Simulation summary

monoclinic Sr2ZnTeO6 in C2/m, No. 12 by r2SCAN+D4 (remark: doubtful) → harmonic average of the effective mass of holes over crystal directions 1.164 m0
orthorhombic Pb3O4 in Pbam, No. 55, under biaxial strain of +1.5% in the (100) plane by DFT-r2SCAN → volume 17.4 Å³ per atom; vs experiment: unstrained Pb3O4 (P42/mbc): volume = 18.20 Å³/atom (293 K, diffraction)
Ba2AuO2Cl in R-3m by HISS → calculated band-gap energy 4.02 eV
MgZn4Te4Se in I-4 by DFT-PBEsol → total (electronic + ionic) dielectric constant 10.7